DFT results

Mg4NaSc (F-43m); GGA-PBE; calculated bandgap 0.00 eV
As3Ga6PSb2 (P3m1), in the In6PAs3Sb2 lattice; r²SCAN; density of states N(E) averaged over approximately EF ± 0.4 eV 0.431 states/eV per atom
A15 SbV3; GGA-PBEsol; V/N 14.5 Å³/atom; vs experiment: volume 15.07 Å³/atom (diffraction)
C7GeSi6Sn2 (P3m1), +2.4% equibiaxial strain in (0001); GFN1-xTB (tight binding); density of states N(E) averaged over approximately EF ± 0.4 eV 0.029 states/eV per atom; strain energy 15.55 meV per atom; average of the two in-plane principal stresses (tension taken as positive) 7.820 GPa
NaO3Ti (P4mm); r2SCAN+rVV10; calculated bandgap 0.00 eV
AlB2-type B2Y (P6/mmm), +2.4% biaxial strain parallel to (0001), zero out-of-plane strain; GGA-PBEsol (remark: without LO-TO splitting); highest Γ-point phonon frequency 574 cm-1
HfPtS2Se2 (Pm), sheared by +6.75% between the [010] and [100] axes; GGA-PBEsol; calculated minimum vertical band gap 0.560 eV
Ga2SeTe (P-6m2), at 4 GPa; LDA; V/N 23.9 Å³/atom
GeO8Si2Ti (Immm), +1% equibiaxial strain in (100); rSCAN; electron effective mass 1.17 m_0
HfSi8Ti7 (Pm), uniaxial strain ε = -2.4% along [100]; r²SCAN; V/N 14.8 Å³/atom
AlBGa2N4 (R3m); PET-OMat-S (machine-learned potential); lowest optical phonon frequency at Γ (imaginary shown as negative) 102.7 cm-1
Hf3TiAl2C2 (P3m1), -0.75% biaxial strain in the (10-10) plane; PET-MAD-S 1.6 (machine-learned potential); strain energy 1.824 meV per atom; average of the two in-plane principal stresses (tension taken as positive) -2.427 GPa
PbSnO3 (P4mm), on the lattice of PbTiO3; GGA-PBEsol; calculated minimum vertical band gap 2.769 eV; vs experiment: unstrained PbSnO3 (Fd-3m): band gap 2.8 eV (powder, UV-vis diffuse reflectance)
Ag2I3Tl (Cmcm); SevenNet-0 (machine-learned potential); E_f -0.50 eV atom⁻¹
BaS2 (C2/c), sheared by +4.5% between the [100] and [010] axes; GGA-PBE (remark: doubtful); hole conductivity effective mass (directional harmonic mean) 1.490 m_0
PSbSr (P4/nmm); LDA; calculated bandgap 0.00 eV